First-principles data

orthorhombic strontium zirconate in Pnma, no. 62, gap: HSE06, wavelength: 589, thickness: 500 by r2SCAN with independent particles and HSE06's gap, where absorption reaches 1 per μm (remark: by direct transitions alone, 0.18 eV above the indirect gap) => E(α = 1 μm⁻¹) 5.51 eV
N₂ThY in P4/mmm, no. 123 by r²SCAN => density ρ 8.99 g/cc, signed distance to the hull of all other phases (positive above) 28 meV/atom, E_coh 6.73 eV/atom, DOS at the Fermi level 0.26 per eV per atom
Ba₂IrO₃ in Immm, no. 71, compare: elements by RPBE => volume V from the Hammer–Hansen–Nørskov functional (RPBE) 18.33 Å³ per atom, RPBE formation energy -1.740 eV/atom, largest atomic magnetic moment calculated with the RPBE functional 0.00 μB
Te₄Zr in P2₁/m, no. 11 by HSE => calculated direct gap Eg^dir 0.71 eV, calculated band gap with SOC 0.47 eV
ordered Cd₀.₅Zn₀.₅PbAs₂ in I-4, no. 82 by r2SCAN+rVV10 => calculated band gap 0.0 eV
ordered CdGe₀.₅Si₀.₅P₂ in I-4, no. 82 by derived from AMSET without the carriers' screening of phonons (r2SCAN's bands fitted to HSE06's, with spin-orbit coupling), and from the phonons' Boltzmann equation (r2SCAN) => ZT_max (p-type, T = 600 K, κph scaled from 300 K) 0.232
BeHgSe₂ in I-42d, no. 122 by r2SCANh => calculated direct gap Eg^dir 1.92 eV, calculated band gap with SOC 1.83 eV, density ρ 6.86 g/cc, signed distance to the hull of all other phases (positive above) 26 meV/atom
DyFe₄Si₂ in Pnnm, no. 58 by r²SCAN (remark: 4f moments left out) => net magnetization 1.3 μB per atom
MgN₅Ti₄ in C2/m, no. 12 by r²SCAN => volume per atom 10 Å³ per atom
Bi₃Se₄ in R-3m, no. 166 by optB86b-vdW => net magnetization 0.0 μB per atom
Nb2Fe3Ir in P63/mmc by r²SCAN => volume per atom 14 Å³ per atom
FeZn₃ in Pm-3m, no. 221 by r²SCAN => volume per atom 13 Å³ per atom
BaGeSe₄Zn in Ama2, no. 40 by HSE => HSE06 conduction-band complexity factor 1, effective mass m* of electrons along the axis of smallest mass from the HSE06 hybrid functional 0.41 m_0, me* (HSE06, heaviest direction) 0.49 m_0, minimum same-k energy spacing from the lowest conduction band to the next near the conduction band minimum in HSE06 0.80 eV, assured Nv*K* for electrons (HSE06) 1, assured m*_DOS,e (HSE06) 0.43 m_0
Cd₂Cs₂S₃ in C2/m, no. 12 by strained cells' stresses (r2SCAN+rVV10) => longitudinal elastic stiffness given to AMSET 44 GPa
Ba₃Lu₄O₉ in R3, no. 146 by Boltzmann equation in r2SCAN => off-diagonal fraction κOD/κL at 300 K (BTE, r2SCAN) 33.15 %, ratio of maximum to minimum directional lattice thermal conductivity at 300 K from the Boltzmann transport equation with the r2SCAN functional 1.08, lowest principal lattice thermal conductivity at 300 K from the phonon Boltzmann equation with r2SCAN force constants 1.51 W/m·K, average frequency-normalised phonon linewidth at 300 K (Boltzmann transport, r2SCAN) 5.85 %, average lattice thermal conductivity at 300 K (r2SCAN) 1.55 W/m·K
LiMgAlMo3O12 in R-3, (2-1-16) surface by r²SCAN => specific surface energy 0.5 J/m²
NaO₆Se₂Y in R3, no. 146 by HSE => calculated direct gap Eg^dir 5.31 eV
rhombohedral lanthanum gallate by TASK => calculated smallest vertical gap minus fundamental gap at the TASK level 0.16 eV
Nb2AsO6F in Imma by HSE => HSE06 conduction-band complexity factor 0.9, effective mass m* of electrons along the axis of smallest mass from the HSE06 hybrid functional 0.60 m_0, me* (HSE06, heaviest direction) 1.06 m_0, minimum same-k energy spacing from the lowest conduction band to the next near the conduction band minimum in HSE06 0.38 eV, assured Nv*K* for electrons (HSE06) 0.9, assured m*_DOS,e (HSE06) 0.73 m_0
CaLaAlO4 in I4mm by r²SCAN => volume per atom 12 Å³ per atom
NbRu in P4/mmm by r²SCAN => formation enthalpy -0.2 eV/atom
Er4Ni3Si in Pmm2 by r²SCAN => density ρ 9.17 g/cc, signed distance to the hull of all other phases (positive above) 30 meV/atom, DOS at the Fermi level 0.63 per eV per atom
α-B in R-3m by r²SCAN => absorption length at 30.4 nm (TDDFT) 60.3 nm, absorption length at 58.4 nm (TDDFT) 7.0 nm, 30.4 nm reflectivity calculated with time-dependent DFT 1.29 %, 58.4 nm reflectivity calculated with time-dependent DFT 33.0 %
GaIn₂Na in Pnma, no. 62 by r2SCAN+rVV10, from the optical spectrum => Drude plasma frequency 4.24 eV
CsMgP in P4/nmm, no. 129 by HSEsol (remark: without LO-TO splitting) => highest Γ-point phonon frequency 339 cm^-1
GaLa₅Sn₂ in I4/mcm, no. 140 by r²SCAN => density ρ 6.38 g/cc, signed distance to the hull of all other phases (positive above) 5 meV/atom, E_coh 4.37 eV/atom, DOS at the Fermi level 0.79 per eV per atom
AgInS₄Sn in Imma, no. 74 by AMSET without the carriers' screening of phonons (r2SCAN's bands fitted to HSE06's, with spin-orbit coupling) => μh (AMSET, 600 K) 5 cm²/Vs, p-type PF_max (AMSET, 600 K) 14.7 μW/(cm K²), AMSET-predicted Seebeck coefficient α at nh = 10¹⁹ cm⁻³ and T = 600 K 546 uV/K, p-type zT_max at 600 K for an assumed κ_lat 0.66, AMSET hole mobility along the second-best axis at 600 K 4 cm²/Vs, 1/τ_POP (holes, pure crystal, 600 K) 248.7 per ps
Al₂GaN₃ in Cm, no. 8 by HSE => calculated direct gap Eg^dir 4.68 eV, calculated band gap with SOC 4.67 eV; vs experimental value: Al2GaN3 (alloy, P63mc): band gap = 4.87 eV (film, optical transmittance and reflectance)
DyK₃O₈V₂ in P-3m1, no. 164 by r²SCAN (remark: 4f moments left out) => net magnetization 0.0 μB per atom
YZnSn in P63/mmc by r2SCAN+rVV10, from the Fermi surface => mean plasma frequency 4.41 eV
monoclinic zinc diarsenide by an optimally tuned hybrid (PBE-based, with a spin-orbit correction) => calculated Eg,dir − Eg,fund (OT hybrid functional) 0.00 eV
FeB-type HfSi in Pnma by Eliashberg theory (on r2SCAN's linear response, with PBEsol's spin-orbit correction) => γ (r2SCAN, with SOC correction if any) 0.90 mJ/(mol K²), Tc (anisotropic Eliashberg, r2SCAN, any SOC correction included) 0.0 K, EPC constant λ 0.13, superconducting transition temperature from isotropic Eliashberg theory 0.0 K, r2SCAN λ⟨ω²⟩ with spin-orbit correction where applied 103 meV², r2SCAN logarithmically averaged phonon energy ħω_log, with the spin-orbit coupling correction if any 20.8 meV